Simulation summary

TiHfO4 (I41/a) by LDA => calculated band gap 3.2 eV [experiment: TiHfO4 (orthorhombic, Pbcn): optical gap 3.42 eV (film, annealed, indirect allowed transition, XPS Hf:Ti 0.38:0.62, optical absorption)]
MgLa2Y (P4/mmm) by HSEsol => calculated band gap 0.0 eV
W4Nb3Mo (Cm), -0.75% biaxial strain in the (001) plane by r2SCAN+D3(BJ) => calculated band gap 0.0 eV
HgZnSe2 (P3m1) by HSE06 => calculated band gap 0.6 eV
Au3Ag2 (C2/m), -2.4% equibiaxial strain in (001) by MGGAC => calculated band gap 0.0 eV
Li2Ba2PAs (P-6m2) by r2SCAN => calculated band gap 1.3 eV
Cd4Se3Te (Pm) by DSH => calculated band gap 1.6 eV
AgNi2Ga (P4/mmm) by HSEsol => calculated band gap 0.0 eV
Ba2LuO3Cl (P4/nmm) by LDA => calculated band gap 3.1 eV
Sr2SbBr (R-3m) by HSE06 => calculated band gap 1.6 eV
Ba2CdBi2 (Cmc21) by PBEsol (remark: doubtful: the gap is so narrow that the bands may be crossed or inverted) => calculated band gap 0.1 eV
CaPtAs2O8 (C2/m) by HSE06 => calculated band gap 3.3 eV
BaAgInGa2 (Imm2) by HSE06 => calculated band gap 0.0 eV
SO3 (P21/c), +1% equibiaxial strain in (010) by GW (G0W0 from HSE06) => calculated band gap 9.7 eV
TiNiGe (P-62m), fixed TiPdGe cell by LDA (VWN) => calculated band gap 0.0 eV
SrLa2Te2F4 (I4/mmm), fixed SrLa2Se2F4 cell by EV93 => calculated band gap 0.7 eV
BeLi2Br4 (I-42m) by HSE06 => calculated band gap 6.3 eV
MgZn3Te4 (Amm2) by RS-DDH => calculated band gap 2.2 eV [experiment: MgZn3Te4 (alloy, F-43m): band gap 2.4 eV (UV-vis-NIR transmittance)]
Sn2GePb5 (Cmm2), +3% biaxial strain in the (001) plane, other dimensions held by PBEsol => calculated band gap 0.0 eV
GaAl2N3 (P63mc), +1% equibiaxial strain in (0001) by HSE03 => calculated band gap 4.3 eV [experiment: GaAl2N3 (alloy, P63mc): band gap 4.87 eV (film, optical transmittance and reflectance)]
LaYSeS (Cm) by HSE06 => calculated band gap 0.0 eV
MgPb4S5 (Immm) by HSE06 => calculated band gap 0.9 eV
BaRaSe2 (Pmmn), (2,2) superlattice by HSE06 => calculated band gap 2.9 eV
SrN2 (C2/c) by r2SCAN+SOC => calculated band gap 0.0 eV
Ta3Ru (Immm) by rev-vdW-DF2 => calculated band gap 0.0 eV
Ca2Pd2CoNiP4 (C222) by HISS => calculated band gap 0.0 eV
wurtzite CdO (P63mc), +2% uniaxial strain along [1-100] by WC => calculated band gap 0.0 eV [experiment: unstrained CdO (Fm-3m): optical gap 2.1 eV (mostly optical data, may exceed electronic gap)]
PtNiSi (P4/nmm) by HSEsol+SOC => calculated band gap 0.0 eV [experiment: PtNiSi (P-62m): band gap 0 eV (metallic, no gap)]
NbPO5 (P4/nmm), +1.6% biaxial (100) strain at constant perpendicular cell length by DD-RSH-CAM => calculated band gap 6.8 eV
WTiN (P2/m) by HISS => calculated band gap 0.0 eV
Hf2VAu (P4/mmm) by LDA => calculated band gap 0.0 eV
Ti2MoAl5 (Pmm2) by r2SCAN+rVV10 => calculated band gap 0.0 eV